DFT-PBE run on Cr5FeSe3Te3 (P3m1), biaxial ε_∥ = -0.5%, (0001) plane finished: average DOS within approximately ±0.4 eV of the Fermi level = 0.699 states/eV per atom, degree of spin polarisation around E_F = 21.07 %, maximum local spin moment = 3.621 μ_B
PET-MAD-S 1.6 (machine-learned potential) run on zirconium nickel arsenide (ZrNi4As2) (P4_2/mnm) finished: volume = 13 A^3/atom
WC run on WMoN2 (P63/mmc), -1.5% uniaxial strain along [0001] finished: average DOS within approximately ±0.2 eV of the Fermi level = 0.346 states/eV per atom
DFT-PBE run on Ca2H2ClBr (P4mm) finished: calculated VBM–CBM gap = 4.0 eV
DFT-PBE run on corundum-type gallium(III) oxide finished: ρ = 6.188 g cm⁻³, mean distance to the closest neighbouring atom = 1.952 Å, length of lattice vector a = 5.058 Å, cell parameter along the c axis = 13.62 Å, ⟨d_NN⟩ (Ga site, 6-fold coordination) = 2.028 Å [measured: density = 6.44 g/cm³ (corundum, calculated from unit cell), a = 4.979, c = 13.429 Å (α (corundum type), 297 K, X-ray diffraction)]
DFT (LDA) run on terbium tin arsenide (TbSnAs) (P-6m2) finished: average DOS within approximately ±0.2 eV of the Fermi level = 2.741 states/eV per atom, mean carrier speed at the Fermi energy = 1.311 10⁵ m/s, degree of spin polarisation around E_F = -77.45 %, maximum local spin moment = 6.520 μ_B
PW91 run on titanium monosulfide (F-43m) (remark: doubtful: it includes the strain energy of another functional's geometry) finished: relative energy E_rel (reference: R-3m structure) = 374.4 meV atom⁻¹
WC run on CuAu-ordered copper indium diselenide, +2% biaxial strain parallel to (001), zero out-of-plane strain finished: energy relative to the unstrained structure = 7.188 meV atom⁻¹, average of the two in-plane principal stresses (tension taken as positive) = 2.497 GPa
DFT-PBE run on gamma-Li3AsO4 (Pnma), -0.75% biaxial strain in the (001) plane finished: volume = 11 A^3/atom
DFT-PBE run on Hf2SnS5Se, two-dimensional crystal finished: electron affinity χ = 5.5 eV
DFT (r2SCAN) run on Na12Hg2CuAgO8 (Amm2) finished: ΔE_f = -1.1 eV/atom
DFT (LDA) run on SrCaHf2O6 (P4/mmm) finished: volume = 13 A^3/atom
DFT (LDA) run on Cu3Au-type SnNi3 finished: volume = 12 A^3/atom [measured: volume = 13.03 Å³/atom (diffraction)]
rigid-ion Morse (force field) run on titanium orthosilicate (Cmmm) finished: Hill shear modulus = 128.7 GPa, modulus of elasticity (Hill average) = 332.9 GPa, Poisson's ratio (Hill) = 0.293, longitudinal sound speed in the polycrystalline material = 10.31 km/s, transverse sound velocity v_t of the polycrystalline aggregate = 5.580 km/s, Debye characteristic temperature from elastic data = 879.5 K
SCAN run on GaBNP (P3m1) finished: calculated VBM–CBM gap = 0.8 eV
HSE03 run on ZrSnSSe3, sheet, +3.6% uniaxial strain along a shortest lattice vector finished: electron affinity χ = 6.3 eV
DFT (r2SCAN) run on iron(II) telluride (P6_3/mmc) finished: average DOS within approximately ±0.2 eV of the Fermi level = 0.877 states/eV per atom, mean carrier speed at the Fermi energy = 3.276 10⁵ m/s, degree of spin polarisation around E_F = -41.66 %
DFT-PBE run on magnetite (ferroferric oxide) (Fd-3m) (remark: not the ground state) finished: average DOS within approximately ±0.4 eV of the Fermi level = 0.968 states/eV per atom, degree of spin polarisation around E_F = -31.25 %, maximum local spin moment = 3.876 μ_B [measured: ordered moment = 3.7 μB (powder, for Fe, 298 K, B (octahedral) site, room temperature uncertain)]
DFT-PBE run on Li4Fe3CoO8 (R-3m), -0.5% uniaxial strain along [0001] finished: average DOS within approximately ±0.4 eV of the Fermi level = 0.552 states/eV per atom, degree of spin polarisation around E_F = 0.93 %, maximum local spin moment = 3.698 μ_B
DFT (r2SCAN) run on Si2CGe (P3m1) finished: average DOS within approximately ±0.4 eV of the Fermi level = 0.202 states/eV per atom
PET-OMAD-S (machine-learned potential) run on Cd3SSe2 (R3), +3% biaxial strain in the (0001) plane finished: volume = 28 A^3/atom
DFT (r2SCAN) run on bromine trifluoride (Cmc2_1), +3% axial strain along [001] at fixed cross-section finished: direction-averaged hole mass m_h (harmonic mean) = 1.964 m0
PBE+D3(BJ)-ATM run on MoSi2-type Au2Al finished: lowest optical phonon frequency at Γ (imaginary shown as negative) = 89.68 1/cm
DFT-PBEsol run on titanium chromium nitride (TiCrN2) (Pmm2) finished: ρ = 6.199 g cm⁻³, mean distance to the closest neighbouring atom = 2.035 Å, length of lattice vector a = 2.629 Å, length of lattice vector b = 2.745 Å, cell parameter along the c axis = 4.747 Å, ⟨d_NN⟩ (Cr site, 6-fold coordination) = 2.035 Å
DFT-PBEsol run on Hf2ZrGeO8 (P2/m) finished: ρ = 7.658 g cm⁻³, mean distance to the closest neighbouring atom = 1.998 Å, length of lattice vector a = 4.717 Å, length of lattice vector b = 3.152 Å, cell parameter along the c axis = 9.464 Å, conventional unit cell angle β = 90.86 °
DFT-PBEsol run on WV3Se6Te2 (P3m1) finished: magnetic moment per atom = 0.2 Bohr magnetons per atom
PET-OMAD-S (machine-learned potential) run on Sb2AsPO10 (C2), +1.5% axial strain along [001] at fixed cross-section finished: energy relative to the unstrained structure = 1.970 meV atom⁻¹, stress along the uniaxial loading direction (positive for tension) = 3.179 GPa
DFT-PBE run on NbCu2 (Fd-3m) finished: volume = 14 A^3/atom
HSEsol run on ordered BaZr0.5Ti0.5O3 (P4/mmm), -2% axial strain in the [110] direction finished: calculated VBM–CBM gap = 3.7 eV [measured: unstrained BaZr0.5Ti0.5O3 (alloy, Pm-3m): band gap = 3.3 eV (diffuse reflectance)]
DFT-PBE run on hexagonal lanthanum oxysulfide, +1.5% biaxial strain parallel to (0001), zero out-of-plane strain finished: calculated smallest direct gap = 3.177 eV
PBE+D3(BJ) run on CuBi2 intermetallic (I4/mmm), with the lattice vectors of CuIn2 finished: lowest optical phonon frequency at Γ (imaginary shown as negative) = 16.33 1/cm
PBE+D3(BJ) run on aluminium oxychloride (Pmmn), +2% axial strain along [100] at fixed cross-section finished: lowest optical phonon frequency at Γ (imaginary shown as negative) = 119.3 1/cm